formula  symmetry  theory  bulk modulus B_0 [GPa]  measured
copper(II) metaarsenite (CuAs2O4)  P4_2/mbc  r2SCAN+D4  42  -
cubic lead fluoride  -  HSEsol  80  bulk modulus 61.07 GPa (fluorite, single crystal, 300 K, adiabatic, ultrasonic pulse)
calcite-type iron carbonate  -  DFT-r2SCAN  125  bulk modulus 117 GPa (calcite structure, powder, 300 K, high-pressure XRD)
akermanite dicalcium magnesium disilicate  -  DFT (LDA)  102  bulk modulus 93.5 GPa (powder, synchrotron X-ray diffraction)
monazite-(Nd) (neodymium phosphate)  -  RPBE  94  bulk modulus 127 GPa (polycrystal)
cubic Laves phase V2Hf  -  LAK  124  bulk modulus 117 GPa (sound velocity)
chalcopyrite zinc tin arsenide  I-42d  r2SCAN+D3  65  -
filled skutterudite Os4CeP12  -  B3LYP  171  bulk modulus 150 GPa (filled skutterudite, LaFe4P12 type, x-ray diffraction)